First-principles data

Calculations on V5Ru4Pt (P4/mmm) with BLYP (remark: doubtful: it includes the strain energy of another functional's geometry) yield a ΔE_f of -0.22 eV/atom. Calculations on Mo2RhPt (Cmmm) with MACE-MPA-0 (machine-learned potential) yield a ΔE_f of -0.23 eV/atom. Calculations on Ni7Ge4 (Imm2) with r2SCAN meta-GGA yield a ΔE_f of -0.26 eV/atom. Calculations on C4H9P7 (P21/m) with r2SCAN+D3(BJ) yield a ΔE_f of 0.18 eV/atom. With optB88-vdW, we obtain for Co3Pt8 (C2/m) (remark: doubtful: it includes the strain energy of another functional's geometry) a ΔE_f of -0.03 eV/atom. With vdW-DF, we obtain for BaCa2Al2Ga2 (R-3m) a ΔE_f of -0.43 eV/atom. With PET-OMat-S (machine-learned potential), we obtain for Y3PbB (Pm-3m) a ΔE_f of -0.45 eV/atom. With SCAN+rVV10, we obtain for Cu8Ga (I4/mmm) (remark: doubtful: it includes the strain energy of another functional's geometry) a ΔE_f of -0.05 eV/atom. Calculations on Sc2CoSi2 (C2/m) with DFT (PBE) yield a ΔE_f of -0.84 eV/atom. With DFT (PBEsol), we obtain for Hf3VN (Pm-3m) a ΔE_f of -0.70 eV/atom. With SevenNet-0 (machine-learned potential), we obtain for Ti4Ru (R-3m) a ΔE_f of -0.35 eV/atom. Calculations on SrAu2GeTe4 (I222) with AM05 (remark: doubtful: it includes the strain energy of another functional's geometry) yield a ΔE_f of -0.37 eV/atom. Calculations on TaCu2Al5 (I4/mmm) with DFT (PBEsol) yield a ΔE_f of -0.19 eV/atom. Calculations on Ag4In3 (I4mm) with BEEF-vdW yield a ΔE_f of 0.02 eV/atom. Calculations on TiTaMo5 (Fmm2) with HSE06 hybrid DFT yield a ΔE_f of -0.04 eV/atom. Calculations on ScP (P63/mmc) (started as wurtzite) with RPA@r2SCAN yield a ΔE_f of -1.37 eV/atom. Measurements on ScP (Fm-3m) find a formation enthalpy of -343 kJ/mol (298 K, Knudsen effusion at 1767-2209 K). With DFT-LDA, we obtain for C14 PuOs2 a ΔE_f of -0.13 eV/atom. With AM05, we obtain for Pb3Au2Zn2P4 (P-3m1) (remark: doubtful: it includes the strain energy of another functional's geometry) a ΔE_f of -0.07 eV/atom. Calculations on Au2CdSiSe2Te2 (Fmm2) with HSE06 hybrid DFT yield a ΔE_f of -0.24 eV/atom. With PET-OMAD-S+D3(BJ) (machine-learned potential), we obtain for sodium hydrogen selenide (P4/nmm) a ΔE_f of -0.56 eV/atom. In experiments on NaHSe (phase not stated), the formation enthalpy is -27.8 kcal/mol, or -0.402 eV/atom (298 K). Calculations on CsRb3Mn2Sb4 (Amm2) with r2SCAN meta-GGA yield a ΔE_f of -0.43 eV/atom. With MS-PBEl, we obtain for Ag2AuSb4 (C2/m) a ΔE_f of 0.03 eV/atom. With vdW-DF2, we obtain for CdGeZn2O4 (P2/m) (remark: doubtful: it includes the strain energy of another functional's geometry) a ΔE_f of -1.20 eV/atom. Calculations on Ca2LaRuO6 (C2/m) with SevenNet-0 (machine-learned potential) yield a ΔE_f of -2.39 eV/atom. With RPA@r2SCAN, we obtain for ScSnF5 (Immm) a ΔE_f of -3.27 eV/atom. Calculations on AcAgSO6 (P312) with rMS-RPBEl yield a ΔE_f of -1.12 eV/atom. Calculations on Cd2HgSe2Te (P3m1) with r2SCAN meta-GGA yield a ΔE_f of -0.53 eV/atom. With r2SCAN-L, we obtain for PtHg4Cu3 (Pmmm) (remark: doubtful: it includes the strain energy of another functional's geometry) a ΔE_f of 0.22 eV/atom. With r2SCAN meta-GGA, we obtain for Y4Pt4GaSn (P4/mnc) a ΔE_f of -1.18 eV/atom. Calculations on Zr3PtPdNiAl3 (P-62m) with r2SCAN meta-GGA yield a ΔE_f of -0.89 eV/atom. With RPA@r2SCAN, we obtain for TiTa3 (Fm-3m) (remark: doubtful: it includes the strain energy of another functional's geometry) a ΔE_f of 0.08 eV/atom. Calculations on Ba3Au2Zn2P4 (P-3m1) with DFT (PBEsol) yield a ΔE_f of -0.78 eV/atom.